{"compound": "YInN2", "space_group": "#129", "system": "biaxially strained by +1.5% in the (001) plane, cell otherwise fixed", "method": "PBEsol", "energy relative to the unstrained cell [meV/atom]": 6.277, "mean in-plane stress, positive in tension [GPa]": 5.062}
{"compound": "InGa2AlSb4", "space_group": "#6", "method": "PBEsol", "lattice constant a [Å]": 6.207, "lattice constant b [Å]": 4.405, "lattice constant c [Å]": 8.826, "density [g/cm³]": 5.286, "mean distance to the nearest neighbour [Å]": 2.670, "β of the conventional cell [°]": 90.03}
{"compound": "GaAl7P8", "space_group": "R3m", "method": "PET-MAD-S 1.6+D3(BJ) (machine-learned potential)", "elastic constant C44 [GPa]": 42.65}
{"compound": "Cs2Pd2PtS4", "space_group": "Fmmm", "method": "MACE-MPA-0 (machine-learned potential)", "volume [Å³/atom]": 28.6}
{"compound": "ordered Hf0.25Ti0.75O2", "space_group": "#65", "method": "r²SCAN", "hole mass (harmonic mean over directions) [m_e]": 2.267}
{"compound": "ordered Ga0.25In0.75N", "space_group": "#156", "system": "+1.8% shear deformation between [11-20] and [0001]", "method": "LDA", "computed band gap [eV]": 0.00}
{"compound": "NaLaTi2O6", "space_group": "#38", "system": "+1.8% shear deformation between [010] and [001]", "method": "PBE", "remark": "doubtful", "hole mass (harmonic mean over directions) [m_e]": 1.310}
{"compound": "NaLi3H4", "space_group": "Pmmm", "system": "+1.5% biaxial strain in the (100) plane", "method": "PBE", "computed smallest direct gap [eV]": 3.465}
{"compound": "BiAlO3", "space_group": "#160", "system": "+1.5% isotropic strain within the (0001) plane", "method": "GLLB-SC", "electron effective mass [m_e]": 0.37}
{"compound": "Cd3SSe2", "space_group": "#8", "system": "-1.5% uniaxial strain parallel to [001]", "method": "PBEsol", "hole mass (harmonic mean over directions) [m_e]": 0.239, "energy relative to the unstrained cell [meV/atom]": 1.228, "uniaxial stress, positive in tension [GPa]": -0.876}
{"compound": "ordered SnSe0.5Te0.5", "space_group": "#166", "method": "r²SCAN", "remark": "without LO-TO splitting", "highest zone-center phonon [cm-1]": 128}
{"compound": "Mg6CdZnSe8", "space_group": "#12", "method": "MACE-MPA-0 (machine-learned potential)", "remark": "without LO-TO splitting", "highest zone-center phonon [cm-1]": 284}
{"compound": "Sc2O3", "space_group": "P-3m1", "method": "HSE06", "computed band gap [eV]": 5.14, "experiment": "Sc2O3 (bixbyite, Ia-3): band gap 6.3 eV"}
{"compound": "SnSiGe2", "space_group": "P3m1", "system": "P3m1 order with 17% unlike pairs", "method": "PBE", "energy relative to the P3m1 order with 33% unlike pairs [meV/atom]": -0.584}
{"compound": "Mg4CuGaO6", "space_group": "#10", "method": "PBE", "remark": "doubtful", "hole mass (harmonic mean over directions) [m_e]": 2.733}
{"compound": "Na3Ba3BiP2", "space_group": "#174", "system": "+5.4% shear deformation between [0001] and [11-20]", "method": "PET-MAD-S 1.6+D3(BJ) (machine-learned potential)", "energy relative to the unstrained cell [meV/atom]": 7.429, "shear stress [GPa]": 1.424}
{"compound": "Co3NiSi8", "space_group": "#139", "system": "+0.75% uniaxial strain parallel to [110]", "method": "PBE", "lattice constant a [Å]": 5.388, "lattice constant c [Å]": 10.70, "density [g/cm³]": 4.919, "mean distance to the nearest neighbour [Å]": 2.321, "shortest distance from Co to its first shell of neighbours [Å]": 2.318, "longest distance from Co to its first shell of neighbours [Å]": 2.324}
{"compound": "CaTiCo10", "space_group": "#191", "system": "-1.5% isotropic strain within the (0001) plane", "method": "PBE", "remark": "doubtful", "strain normal to the (0001) plane [%]": 0.998}
{"compound": "GaAl3P2As2", "space_group": "Pm", "system": "+1.6% uniaxial strain along [001]", "method": "PBEsol", "remark": "doubtful", "mean electronic relative permittivity": 9.694, "long-wavelength refractive index (mean over directions)": 3.114}
{"compound": "ZrTaSiGe", "space_group": "#6", "method": "SCAN", "density of states within about 0.2 eV of the Fermi level [states/eV per atom]": 0.438}
{"compound": "Hf2ZrSiO8", "space_group": "#8", "method": "GLLB-SC", "remark": "doubtful", "electron effective mass [m_e]": 5.13}
{"compound": "Ti2SSeTe2", "space_group": "P3m1", "system": "on the lattice of Hf2SSeTe2", "method": "PBE+D3(BJ)", "computed band gap [eV]": 0.00}
{"compound": "SnGe", "space_group": "F-43m", "method": "PBEsol", "bulk modulus [GPa]": 52}
{"compound": "B2NSb", "space_group": "R3m", "method": "r²SCAN", "density of states within about 0.2 eV of the Fermi level [states/eV per atom]": 0.168, "mean Fermi velocity [10⁵ m/s]": 4.193}
{"compound": "delafossite CuInO2", "space_group": "#166", "method": "PBEsol", "formation energy [eV/atom]": -1.16}
{"compound": "Ti3MoN2", "space_group": "#21", "method": "r²SCAN", "density of states within about 0.4 eV of the Fermi level [states/eV per atom]": 0.644}
{"compound": "L12 NbRu3", "space_group": "Pm-3m", "method": "CHGNet 0.3.0 (machine-learned potential)", "volume [Å³/atom]": 15.0}
{"compound": "rock-salt LaN", "space_group": "#225", "system": "+1.2% uniaxial strain parallel to [001]", "method": "MACE-MPA-0 (machine-learned potential)", "volume [Å³/atom]": 18.7, "experiment": "unstrained LaN (Fm-3m): volume 18.30 Å³/atom (diffraction)"}
{"compound": "GaAs", "system": "+2% isotropic strain within the (110) plane", "method": "PBEsol", "energy relative to the unstrained cell [meV/atom]": 7.950, "mean in-plane stress, positive in tension [GPa]": 2.863}
{"compound": "hcp Cu", "system": "+2% isotropic strain within the (0001) plane", "method": "PET-OMAD-S (machine-learned potential)", "volume [Å³/atom]": 11.6, "experiment": "unstrained Cu (Fm-3m): volume 11.83 Å³/atom (diffraction)"}
{"compound": "VC", "space_group": "#194", "system": "hexagonal wurtzite as starting point", "method": "WC", "remark": "doubtful: it includes the strain energy of another functional's geometry", "energy relative to the rocksalt structure [meV/atom]": 143.4}
{"compound": "cubic LaAlO3", "space_group": "#221", "system": "-2.4% isotropic strain within the (111) plane", "method": "PBEsol", "remark": "doubtful", "hole mass (harmonic mean over directions) [m_e]": 0.840}